compound, symmetry, system, functional, remark, result, lab value
Mo2SSe3, "P3m1, #156", -, DFT-PBE, -, theoretical bandgap energy 0.66 eV, -
Na5LiS6, "Amm2, #38", -0.75% (001) biaxial strain, DFT-r2SCAN, -, atomic volume 21.2 Å³/atom, -
LaSbFe2O6, R32, -, DFT-PBEsol, -, E_f -1.83 eV/atom, -
zinc-blende GaSb, -, -, DFT-PBE, -, Hill shear modulus 28.23 GPa; Hill-averaged Young's modulus 69.98 GPa; elastic stiffness constant C11 71.67 GPa; elastic stiffness constant C12 31.35 GPa; elastic stiffness constant C44 35.37 GPa; VRH Poisson's ratio 0.240, "shear modulus 35.4 GPa (zincblende, isotropic polycrystal average), Young's modulus 76 GPa (sphalerite), C11 88.38 GPa, C12 40.37 GPa (zincblende, single crystal, 298 K), C44 43.3 GPa (cubic, 298 K), Poisson's ratio 0.3 (sphalerite)"
wurtzite GaAs, "P6_3mc, #186", -, GFN1-xTB (tight binding), -, atomic volume 24.1 Å³/atom, GaAs (F-43m): volume 22.59 Å³/atom (diffraction)
WMoPt3Al7, "P312, #149", -, MACE-MPA-0 (machine-learned potential), -, E_f -0.44 eV/atom, -
Sn3SiGe4, "P-43m, #215", +1.6% (001) biaxial strain, rev-vdW-DF2, -, electronic density of states near the Fermi level (within about 0.2 eV) 0.053 states/eV per atom; energy difference ΔE with respect to the unstrained lattice 3.642 meV per atom; avg. in-plane stress (+ = tension) 1.301 GPa, -
Mo4S3Te5, "Cm, #8", -, DFT (LDA), doubtful: the gap is so narrow that the bands may be inverted, effective mass of electrons 0.63 mₑ, -
FeCoPt2, "Pmmm, #47", -, DFT-PBEsol, -, atomic volume 13.2 Å³/atom, -
SnS, "Fm-3m, #225", in the PbS lattice, PET-MAD-S 1.6 (machine-learned potential), -, aggregate compressional wave velocity VP 3.978 km s⁻¹; polycrystalline transverse sound velocity 2.332 km s⁻¹; θD from elastic constants 257.3 K, "unstrained SnS (Pnma): longitudinal speed of sound 3715 m/s (ultrasonic pulse echo), transverse speed of sound 1701 m/s (ultrasonic pulse echo); unstrained SnS (phase not stated): Debye temperature 270 K (80 K)"
BaSrZr2O6, "R3m, #160", -, MACE-MPA-0 (machine-learned potential), without LO-TO splitting, highest Γ-point phonon frequency 777 cm-1, -
GaInB2N4, "P2/m, #10", -, DFT-PBEsol, -, atomic volume 11.2 Å³/atom, -